At the DFT-PBEsol level, In₂Al₄N₃P₃ (Cm, no. 8) shows a V/N of 16 Å3/atom.

In experiments on Sr2Nb2O7 (Cmc21), the volume is 13.58 Å³/atom (diffraction). At the DFT-r2SCAN level, layered perovskite strontium pyroniobate (Cmc2₁, no. 36) shows a V/N of 14 Å3/atom.

At the DFT-r2SCAN level, CoCuAl₂ (P4/mmm, no. 123) shows a V/N of 12 Å3/atom.

At the WC level, BaBiN₃ (Pm3̄m, no. 221) shows a V/N of 17 Å3/atom.

Experimentally, unstrained RuAl (Pm-3m) has a volume of 13.39 Å³/atom (diffraction). According to MACE-MPA-0 (machine-learned potential), B2 ruthenium aluminide (-1.6% biaxial strain in the (110) plane) has a V/N of 13 Å3/atom.

According to DFT-PBEsol, GeHgS₂ (P3m1, no. 156) has a V/N of 22 Å3/atom.

At the PET-OMat-S (machine-learned potential) level, Mn₁₂Si₅ (R32, no. 155) shows a V/N of 12 Å3/atom.

Experiment gives Ti6O (P-31m) a volume of 15.43 Å³/atom (diffraction). According to DFT-PBEsol, Ti₆O (P3̄1m, no. 162) has a V/N of 15 Å3/atom.

At the DFT-r2SCAN level, In2GaAlP4 (R3m) (+1.6% biaxial strain in the (0001) plane) shows a V/N of 24 Å3/atom.

According to optB88-vdW, Sc4ZrAg5 (P4/mmm) has a V/N of 20 Å3/atom.

According to DFT-PBEsol, Na2ZrSeO6 (R-3) has a V/N of 11 Å3/atom.

At the PET-MAD-S 1.6 (machine-learned potential) level, PdAl (Cmcm, no. 63) shows a V/N of 15 Å3/atom.